Calculated properties

GGA-PBE run on Li2CoMn3O8 (space group R-3m), +3% uniaxial strain along [11-20], other dimensions held finished: average distance from each atom to its closest neighbor = 1.940 angstrom, shortest O–neighbor distance in the first coordination shell = 1.927 angstrom, distance from O to its farthest first-shell neighbor = 1.996 angstrom
r²SCAN run on Pb2GeSi5 (space group Cm), -3% uniaxial strain along [010] finished: distance from Si to its farthest first-shell neighbor = 2.611 angstrom, mean ε_trans = 0.709 %
GGA-PBEsol run on Li3NbS4 (space group #215) (remark: without LO-TO splitting) finished: highest phonon wavenumber at q = 0 (without LO–TO splitting) = 483 cm⁻¹
LDA run on TaCu (space group P-6m2) finished: ρ = 13.97 g/cm^3, average distance from each atom to its closest neighbor = 2.733 angstrom, unit-cell edge length a = 2.733 angstrom, cell parameter along the c axis = 4.494 angstrom, mean Ta-site bond distance (CN = 12) = 2.739 angstrom
GGA-PBEsol run on Tl8C4Te2SeS (space group R3m), -1% biaxial strain in the (11-20) plane finished: strain energy per atom = 1.247 meV/atom, average in-plane stress (tensile positive) = -0.832 GPa
GFN1-xTB (tight binding) run on ordered W0.25Mo0.75S2 (space group #187), uniaxially strained by -1.5% along [11-20] (remark: doubtful: it relaxed to a cell whose proportions differ from the given one's by over 8%) finished: effective mass of electrons = 0.96 m0
GGA-PBEsol run on ordered InP0.75As0.25 (space group #156) finished: unit-cell edge length a = 4.184 angstrom, cell parameter along the c axis = 13.75 angstrom, ρ = 4.996 g/cm^3, average distance from each atom to its closest neighbor = 2.559 angstrom
GGA-PBE run on InBPSb (space group #25) finished: min. optical phonon freq. at Γ (imag. as negative) = 55.41 cm⁻¹
r2SCAN+D3(BJ) run on PbSnAs2 (space group #160) finished: ΔH_f = -0.01 eV atom⁻¹
PET-OMat-S (machine-learned potential) run on Ta5VC6 (space group #12) finished: volume = 10.9 A^3/atom
MACE-MPA-0+D3(BJ) (machine-learned potential) run on hexagonal InGaO3 (space group P63/mmc), -1.5% uniaxial strain along [0001] finished: volume = 11.7 A^3/atom; vs lab value: unstrained InGaO3 (P63/mmc): volume 11.42 Å³/atom (diffraction)
rigid-ion Morse (force field) run on ordered Zr0.5Ti0.5O2 (space group #119), uniaxially strained by +1% along [110], zero transverse strain (remark: without LO-TO splitting) finished: highest phonon wavenumber at q = 0 (without LO–TO splitting) = 916 cm⁻¹; vs lab value: unstrained Zr0.5Ti0.5O2 (alloy, Pbcn): highest zone-centre phonon 799 cm⁻¹ (Raman spectroscopy)